Compound & Space group & System & Theory & Theoretical band gap [eV] & experimental value \\
\hline
trigonal In$_{4}$SSe$_{3}$ & P3m1 & - & HSE06 & 1.18 & - \\
orthorhombic Al$_{9}$NbTa$_{2}$ & Fmmm & -0.8% [001] uniaxial strain & PBE & 0.00 & - \\
CdZn3O4 & Pm & +3% biaxial strain in the (001) plane & HSE06 & 1.75 & CdZn3O4 (alloy, P63mc): band gap = 2.46 eV (film, near-band-edge luminescence) \\
scheelite-type hafnium germanate & - & (001) plane strained biaxially by -1.5% & rev-vdW-DF2 & 4.42 & - \\